Cd3Pt in C2/m / r2SCAN+SOC / density of electronic states g(E) within roughly 0.2 eV on either side of the Fermi level: 0.334 states/eV per atom / average vF: 8.968 10⁵ m/s
WCdCa2O6 in R3 / LDA / theoretical electronic band gap: 3.0 eV
CuGePTe in R3m / r2SCAN / density of electronic states g(E) within roughly 0.2 eV on either side of the Fermi level: 0.291 states/eV per atom / average vF: 4.301 10⁵ m/s
HfTiIn in P4/nmm / HSE06 / density of electronic states g(E) within roughly 0.2 eV on either side of the Fermi level: 0.681 states/eV per atom
ordered ScSbS1.5Te1.5 in R-3m / HISS+SOC / theoretical electronic band gap: 0.0 eV
B4N2PAs in P3m1, at 6 GPa / r2SCAN / mean atomic volume: 9 A^3/atom
Cd2MgSe3 in Cmc21, ε_biax = +2% in the (001) plane / HSE06 (remark: without LO-TO splitting) / ω_max(Γ): 266 cm-1
ordered ScGa0.5Al1.5 in R-3m / BEEF-vdW / density of electronic states g(E) within roughly 0.2 eV on either side of the Fermi level: 0.584 states/eV per atom
SnIn2Br2I2 in C2/m / r2SCAN / Debye temperature derived from elastic moduli: 107.0 K
Al2O3 in R3m, ε_biax = -1.5% in the (0001) plane / PBEsol / softest optical mode frequency at q = 0 (negative if unstable): 226.1 cm-1 / orientation-averaged phonon thermal conductivity at 300 K: 20.28 W/m·K / in-plane (⊥ c) lattice thermal conductivity at 300 K: 20.54 W/m·K / c-axis component of the lattice thermal conductivity tensor at 300 K: 19.78 W/m·K / orientation-averaged phonon thermal conductivity at 300 K for isotopically pure material: 20.30 W/m·K [measured: unstrained Al2O3 (R-3c): thermal conductivity = 29 W/(m K) (99% alumina); unstrained Al2O3 (corundum, R-3c): thermal conductivity = 0.33 W/(cm K) (along c, 298 K); unstrained Al2O3 (sapphire, R-3c): thermal conductivity = 30.3 W/(m K) (single crystal, in the basal plane, 298 K)]
TaTi4C5 in I4/m / SCAN (remark: doubtful: it includes the strain energy of another functional's geometry) / E_form: -1.0 eV per atom
zinc-blende MgSe, biaxially strained by +3% in the (001) plane, cell otherwise fixed / PBEsol / E_strain: 13.94 meV atom⁻¹ / mean biaxial stress (tension positive): 2.683 GPa
BaSrNI in P63mc / PBEsol / shear modulus (VRH average): 22.05 GPa / Young's modulus E in the Hill approximation: 56.52 GPa / elastic modulus C11: 70.76 GPa / elastic modulus C12: 30.81 GPa / elastic modulus C13: 25.44 GPa
Nb4B2SnTe in P-6m2, uniaxial [11-20] strain of -1.2% / HSE06 / mean atomic volume: 16 A^3/atom
Al2Pt2Ir in C2/m / r2SCAN+rVV10 / density of electronic states g(E) within roughly 0.4 eV on either side of the Fermi level: 0.229 states/eV per atom
Cu3Ru in Pmmm / PET-MAD-S 1.6 (machine-learned potential) / softest optical mode frequency at q = 0 (negative if unstable): 104.9 cm-1
CuAg2Mg in I4/mmm, ε_biax = -1.2% in the (110) plane / HSE06 / mean atomic volume: 16 A^3/atom
Pt2Si in P-62m / r2SCAN+rVV10 / mean atomic volume: 14 A^3/atom [measured: Pt2Si (I4/mmm): volume = 15.49 Å³/atom (diffraction)]
ordered Mg0.5Cd0.25Zn0.25O in P3m1 / PBEsol+D3(BJ) / mean atomic volume: 13 A^3/atom
Ga4NPAs2 in Pm / vdW-DF3-opt2 (remark: doubtful: it includes the strain energy of another functional's geometry) / E_form: -0.2 eV per atom
WTiGe2Si2 in F222 / PBEsol / density of electronic states g(E) within roughly 0.2 eV on either side of the Fermi level: 0.434 states/eV per atom / shear modulus (VRH average): 109.2 GPa / Young's modulus E in the Hill approximation: 269.6 GPa / intraband plasma frequency ωp (isotropic average): 3.617 eV / orientation-averaged ρλ product: 17.66 10⁻¹⁶ Ω m² / νH: 0.235
GeSiCSn in P3m1 / LAK (remark: doubtful: it includes the strain energy of another functional's geometry) / E_form: 0.4 eV per atom
ferroelectric LiNbO3 in R3c, +2.4% uniaxial strain along [0001] / HSE06 / theoretical electronic band gap: 5.0 eV [measured: unstrained LiNbO3 (R3c): band gap = 3.97 eV (optical absorption edge)]
AuPtSr8 in C2/m / MS-B86bl / E_form: -0.3 eV per atom
Sc3AlGeO8 in Cm / PBEsol / ε(0): 14
ordered InAs0.25Sb0.75 in R3m / LDA / mean atomic volume: 32 A^3/atom
NaCl-type CdS, ε_biax = -0.5% in the (110) plane / PBEsol (remark: doubtful: the gap is so narrow that the bands may be crossed or inverted) / theoretical electronic band gap: 0.1 eV [measured: unstrained CdS (hexagonal): band gap = 2.5 eV (direct, bulk)]
TiCu2BaS3Se in P1 / PBEsol (remark: doubtful) / average electronic part of the relative permittivity: 8.625 / directionally averaged long-wavelength refractive index: 2.937
Fe3Si in Fm-3m, -1.6% uniaxial strain along [001] / HISS (remark: doubtful) / mean atomic volume: 12 A^3/atom [measured: unstrained Fe3Si (Fm-3m): volume = 11.24 Å³/atom (diffraction)]
NaIBr2 in C2/m / optB88-vdW / mean atomic volume: 38 A^3/atom
Al3CoPt2 in P4/mmm, uniaxial [110] strain of +1.5% / PBEsol (remark: without LO-TO splitting) / ω_max(Γ): 347 cm-1
ZrCu2Ga in Fm-3m, -0.75% uniaxial strain along [111] / r2SCAN / density of electronic states g(E) within roughly 0.2 eV on either side of the Fermi level: 0.279 states/eV per atom / average vF: 7.933 10⁵ m/s / E_strain: 0.413 meV atom⁻¹ / applied uniaxial stress (σ > 0 for tension): -1.266 GPa